1. alpha-Fe2O4Si: hybrid DFT (HSE06) E_f -2.17 eV per atom; vs experiment: formation enthalpy -1480 kJ/mol (298.15 K, HF solution calorimetry)
2. NaCl-type BaTe: r2SCAN0 E_f -2.27 eV per atom; vs experiment: formation enthalpy -266 kJ/mol (NaCl type (B1), 298 K)